DFT results

Within hybrid DFT (HSE06), monoclinic NbInO4 (No. 13) (biaxially strained by +2% in the (001) plane) is found to have a computed Eg^dir of 4.902 eV, a strain energy per atom of 7.604 meV/atom and an avg. in-plane stress (+ = tension) of 5.351 GPa.

tetragonal ordered In0.8Ga0.2As (No. 82) (keeping the In4GaP5 lattice) was studied in DFT (PBEsol), where its computed Eg^dir equals 0.329 eV. As measured, In0.8Ga0.2As (alloy, zinc blende, F-43m) has a band gap of 0.52 eV (film, 300 K, photoluminescence).

Within HSEsol, rhombohedral YbLiSe2 (No. 166) (remark: 4f levels left out) is found to have a computed Eg^dir of 3.739 eV and a hole effective mass (harmonic mean over directions) of 0.602 m0.

Within sX-LDA, rhombohedral CdS (No. 160) (+3% uniaxial strain parallel to [1-100]) is found to have a computed Eg^dir of 1.659 eV. In experiments on unstrained CdS (wurtzite, P63mc), the band gap is 2.58 eV (exciton reflectance).